DFT results

When ordered SnPtS1.5Se2.5 (space group Pm, No. 6) is calculated with HSE06@PBE, the calculated smallest direct gap is 1.470 eV.

We ran PBE on the (10-10) facet of wurtzite indium phosphide (10.9 Å film) and found that its electron affinity is 4.19 eV. When InP (F-43m) is measured, the electron affinity is 4.4 eV (approximate value).

When ordered LuAl0.5Ga0.5O3 (space group R3, No. 146) is calculated with HSE06 (remark: doubtful: it includes the strain energy of another functional's geometry), the energy of mixing from LuAlO3 and LuGaO3 in the R32 structure is -2.510 meV/atom.

We ran MACE-MPA-0 (machine-learned potential) on Ge2Bi2Te5 (space group Cm, No. 8) and found that its volume is 33.7 Å³ per atom.

When the (110) facet of chalcopyrite copper gallium diselenide (11.9 Å film) is calculated with SCAN, the ionization energy is 5.30 eV.

We ran PBEsol on Sn replacing Ge (Sn_{Ge}) in B20 rhodium germanide (space group P213, No. 198) (1 in 16) and found that its substitution energy is 0.32 eV.

We ran PBEsol on the (010) facet of Ga3PAs2 (space group Imm2, No. 44) (17.8 Å film) and found that its electron affinity is 4.16 eV.

When LaScCo2Te2 (space group P-4m2, No. 115) is calculated with SevenNet-0 (machine-learned potential), the volume is 21.2 Å³ per atom.

We ran PBE on the (11-20) surface of CoAg (space group R-3m) (4.1 Å film) and found that its mean distance to the nearest neighbour is 2.500 Å, its distance between the film's outermost nuclei is 2.929 Å and its shortest distance between two atoms is 2.125 Å.

When the (11-20) facet of GaAl2PAs2 (space group P3m1, No. 156) (7.9 Å film) is calculated with r2SCAN+D3(BJ), the electron affinity is 4.19 eV.

When a two-dimensional (2D) nanosheet of LiNH2O3 (space group P21/c, No. 14) (1 layer) is calculated with rev-vdW-DF2, the electron effective mass is 3.10 electron masses.

When neutral interstitial Ge (Ge_{i}) in ordered Ge1.5Si1.5N4 (space group R3, No. 146) (28-atom cell, from the pure elements) is calculated with LDA (remark: doubtful: it includes the strain energy of another functional's geometry), the formation energy is 7.45 eV.

We ran PBEsol on the (001) facet of FeAs4 (space group C2/c, No. 15) (20.7 Å film) (remark: doubtful) and found that its work function is 4.90 eV.

We ran PBEsol on RuGe (space group Pm-3m, No. 221) and found that its calculated band gap is 0.00 eV. When RuGe (B20 cubic, P213) is measured, the band gap is 0.15 eV (ceramic, electrical resistivity).

When a two-dimensional (2D) nanosheet of ordered Sn0.75Ge0.25Se2 (space group P2/m, No. 10) (1 layer) is calculated with r2SCAN+D3(BJ), the formation energy is -0.29 eV per atom.

We ran PBE on the (0001) facet of α-titanium(III) oxide (9.3 Å film) and found that its work function is 3.21 eV. Measurements on Ti2O3 (R-3c) find a work function of 3.9 eV (single crystal, (10-12) face, UHV cleaved).

When Mo replacing Nb (Mo_{Nb}) (site 1 of 5) in TaNb5N6 (space group Cm, No. 8) (1 in 15) is calculated with SevenNet-0 (machine-learned potential), the substitution energy is 1.99 eV.

When Co3Sn2S2 (space group R-3m) is calculated with PET-OMat-S (machine-learned potential), the formation energy is -0.36 eV per atom.

When a two-dimensional (2D) nanosheet of arsenic telluride (space group C2/m, No. 12) (3 layers) is calculated with HSE06@PBE, the ionization energy is 4.96 eV.

We ran PET-OMat-S (machine-learned potential) on the (10-10) facet of ordered Sn0.5Ge0.5 (space group P63/mmc, No. 194) (7.1 Å film) and found that its surface energy is 0.37 J/m².

We ran PBE on In3Sn (space group Fm-3m, No. 225) (remark: doubtful) and found that its density of states within about 0.4 eV of the Fermi level is 0.453 states/eV per atom.

We ran PBE on EuCo2Si2 (space group I4/mmm, No. 139) and found that its lattice constant a is 3.915 Å, its lattice constant c is 10.04 Å, its density is 7.038 g/cm³, its mean distance to the nearest neighbour is 2.439 Å and its shortest distance between two atoms is 2.280 Å. Measurements on EuCo2Si2 (I4/mmm) find a = 3.913, c = 9.825 Å (30 K, synchrotron powder diffraction).

We ran PW91 on ordered Cs0.5K0.5Cl (space group P4/mmm, No. 123) and found that its calculated band gap is 4.66 eV.

We ran PBE on Cd3AlGaSnO8 (space group Cm, No. 8) (remark: doubtful) and found that its hole mass (harmonic mean over directions) is 2.550 m_e.

When the (0001) facet of hexagonal tantalum disilicide (6.6 Å film) is calculated with PBE, the work function is 4.20 eV. When TaSi2 (P6222) is measured, the work function is 4.71 eV (298 K).

When Mg replacing Cd (Mg_{Cd}) in wurtzite cadmium sulfide (space group P63mc, No. 186) (1 in 18) is calculated with PBEsol, the substitution energy is -1.56 eV.

When Br substituting for S in Sb2STe2 (space group R3m) (1 in 7) is calculated with SCAN (remark: doubtful: it includes the strain energy of another functional's geometry), the substitution energy is -0.29 eV.

We ran PBEsol on Ti replacing Zr (Ti_{Zr}) in anatase-type zirconia (1 in 10) and found that its substitution energy is 1.30 eV.

We ran PBE on neutral interstitial N (N_{i}) in rocksalt gallium nitride (32-atom cell) (remark: doubtful: the moment doesn't fit the electron count, so bands are partly filled on this k-mesh) and found that its net spin moment of the cell is 0.555 μB and its largest spin moment on one atom is 0.097 μB.

We ran PBEsol on the (11-20) surface of TaNbCN (space group P3m1) (6.0 Å film) and found that its density of states within about 0.2 eV of the Fermi level is 0.530 states/eV per atom.

We ran HSE06@PBE on the (010) facet of Pb2Bi2Te5 (space group Cm, No. 8) (12.7 Å film) and found that its calculated band gap is 1.37 eV.

When Ga3As2Sb (space group Imm2, No. 44) is calculated with PW91 (remark: doubtful: the gap is so narrow that the bands may be crossed or inverted), the calculated smallest direct gap is 0.045 eV.